Calculated properties

formula; symmetry; case; method; remark; volume [Å³ per atom]; measured
LuBiO4; C2/c, No. 15; -; SevenNet-l3i5 (machine-learned potential); -; 13; -
Ir2Cu3; C2/m, No. 12; -; DFT-PBEsol; -; 13; -
PtNiCuAl3; P4mm, No. 99; -; DFT-r2SCAN; -; 13; -
ScTa2Ga4; I4/mmm; -; MS2; -; 17; -
TaCuSn; P63/mmc; -; HISS; -; 17; -
ZrIr2Ga; P4/mmm; -; vdW-DF2; -; 17; -
VAu5; P2/m, No. 10; (001)-plane biaxial strain: -0.75%; DFT-PBEsol; -; 17; -
Ni2CuPb; I4/mmm, No. 139; -; DFT-HSE06; -; 14; -
ordered In0.25Al0.75P0.75Sb0.25; Pmm2, No. 25; -; DFT (LDA); -; 23; -
RaAsH; R3m, No. 160; -; PET-MAD-S 1.6 (machine-learned potential); doubtful: it relaxed to a cell whose proportions differ from the given one's by over 8%; 27; -
ordered Sr3Si0.5Ge0.5O; Imm2, No. 44; -; revPBE0; -; 26; -
Cs3TlF4; R3m, No. 160; (0001)-plane biaxial strain: +2%; TM; -; 26; -
CV2; P-3m1; -; r2SCAN+SOC; -; 11; CV2 (Pbcn): volume = 10.99 Å³/atom (diffraction)
Ba2PCl; R-3m, No. 166; -; PET-OMAD-S (machine-learned potential); -; 34; volume = 35.15 Å³/atom (diffraction)
CuAl3P2Se2; P-4m2, No. 115; -; PET-OMAD-S (machine-learned potential); -; 21; -
ordered GaAlTe1.5S1.5; Cm, No. 8; -; vdW-DF3-opt2; -; 24; -
cubic rubidium calcium trichloride; -; -; DFT-PBEsol; -; 30; -
IrTeBr; P3m1; -; PET-MAD-S 1.6+D3(BJ) (machine-learned potential); -; 25; -
CdIn2SeTe3; P1, No. 1; -; DFT-r2SCAN; -; 35; -
BaSrAg2S2Se; Cm; at 3 GPa; DFT-r2SCAN; -; 25; -
germanium disulphide (GeS2); P21/c, No. 14; -; SevenNet-l3i5+D3(BJ) (machine-learned potential); -; 23; GeS2 (I-42d): volume = 22.88 Å³/atom (diffraction)
Ni2Zn2Ge; P-3m1, No. 164; -; DFT-HSE06; -; 14; -
CaPbSe2; R-3m; -; PET-OMat-S (machine-learned potential); -; 28; -
VFePtPd; I-4m2, No. 119; -; DFT-PBEsol; doubtful; 13; -